Calculated properties

Task: estimate the SevenNet-l3i5 (machine-learned potential) result for AlO$_4$V in Cmcm.
Answer: B$_0$ 98 GPa

Q: What does DFT-PBEsol give for RbAgSiBr6 in P312?
A: The B$_0$ is 14 GPa.

Q: What does DFT-PBEsol give for ZrMnNi6 in P4/mmm?
A: The B$_0$ is 197 GPa.

Q: What does rVV10 give for HfSe$_3$TaTe in P3m1?
A: The B$_0$ is 37 GPa.

Q: What does DFT-PBEsol give for CuFeHf$_2$ in P4/mmm?
A: The B$_0$ is 160 GPa.

Q: What does DFT-PBEsol give for CaZrTeO6 in P312?
A: The B$_0$ is 100 GPa.

Q: What does PET-OMAD-S (machine-learned potential) give for TaVPt8 in Cmmm?
A: The B$_0$ is 250 GPa.

Task: estimate the DFT-HSE06 result for CsCl-type PuTe (remark: doubtful).
Answer: B$_0$ 37 GPa
In experiments on PuTe (Fm-3m), the bulk modulus is 34 GPa (high-pressure X-ray diffraction).

Q: What does PET-OMAD-S (machine-learned potential) give for Li$_8$Pt in I4/mmm?
A: The B$_0$ is 21 GPa.

Task: estimate the PET-OMat-S (machine-learned potential) result for Al$_3$Co$_4$Ni in P4mm.
Answer: B$_0$ 155 GPa

Task: estimate the PET-OMAD-S (machine-learned potential) result for Sr3Au2Sn3Pb in P-1 (P1 order with 0% unlike pairs).
Answer: B$_0$ 45 GPa

Task: estimate the r2SCAN+rVV10 result for HfS$_6$SnZr in P3m1 (cell parameters taken from ZrHfSnSe$_6$).
Answer: B$_0$ 16 GPa

Q: What does DFT-PBEsol give for AlB2-type VB2 in P6/mmm?
A: The B$_0$ is 300 GPa.
Experiment gives it a bulk modulus of 286 GPa.

Task: estimate the SevenNet-l3i5 (machine-learned potential) result for Mg$_3$Nb$_2$Se$_8$ in C2/m.
Answer: B$_0$ 42 GPa

Task: estimate the PET-MAD-S 1.6 (machine-learned potential) result for LiTe$_2$V in P6$_3$/mmc.
Answer: B$_0$ 50 GPa

Task: estimate the SevenNet-l3i5 (machine-learned potential) result for OSc$_3$Ti in Pm-3m (remark: not the ground state).
Answer: B$_0$ 95 GPa

Task: estimate the PET-OMat-S (machine-learned potential) result for AuCu$_3$Sn$_6$ in R-3m.
Answer: B$_0$ 67 GPa

Task: estimate the MACE-MPA-0+D3(BJ) (machine-learned potential) result for CaHfSiGeO7 in P1.
Answer: B$_0$ 135 GPa

Task: estimate the DFT-PBEsol result for N$_3$NbSr$_3$ in Cmcm.
Answer: B$_0$ 73 GPa

Task: estimate the MACE-MPA-0 (machine-learned potential) result for In2CuVS4 in Amm2 (remark: doubtful: it relaxed to a cell whose proportions differ from the given one's by over 8%).
Answer: B$_0$ 47 GPa

Task: estimate the DFT-PBEsol result for SiTa$_2$ in I4/mmm.
Answer: B$_0$ 208 GPa

Q: What does MACE-MPA-0 (machine-learned potential) give for AlHfTa in P6$_3$/mmc?
A: The B$_0$ is 168 GPa.

Task: estimate the DFT-r2SCAN result for C$_2$NiSc in P4/nmm.
Answer: B$_0$ 197 GPa

Task: estimate the MACE-MPA-0 (machine-learned potential) result for AgAs$_2$Ca$_2$Hg in P-6m2.
Answer: B$_0$ 40 GPa

Q: What does DFT-r2SCAN give for Al$_8$Fe$_4$Ti in I4/mmm (under 5 GPa pressure) (remark: doubtful)?
A: The B$_0$ is 149 GPa.

Q: What does PET-OMAD-S (machine-learned potential) give for Ti4C3Bi in R-3m?
A: The B$_0$ is 165 GPa.

Task: estimate the PET-MAD-S 1.6+D3(BJ) (machine-learned potential) result for C6F4S4 in P21/c.
Answer: B$_0$ 10 GPa

Q: What does PET-OMat-S (machine-learned potential) give for Ca2MgCo2 in Immm?
A: The B$_0$ is 51 GPa.

Task: estimate the PET-OMat-S (machine-learned potential) result for Ag$_2$CeN$_2$ in P-3m1.
Answer: B$_0$ 109 GPa

Q: What does SevenNet-0 (machine-learned potential) give for CoS$_7$ScY$_3$ in P6$_3$?
A: The B$_0$ is 58 GPa.

Q: What does PET-OMat-S (machine-learned potential) give for ordered In$_{0.5}$Ga$_{0.5}$As$_{0.25}$Sb$_{0.75}$ in P3m1?
A: The B$_0$ is 41 GPa.

Q: What does SevenNet-0 (machine-learned potential) give for FeSbTi in P6$_3$mc (remark: doubtful: it relaxed to a cell whose proportions differ from the given one's by over 8%)?
A: The B$_0$ is 126 GPa.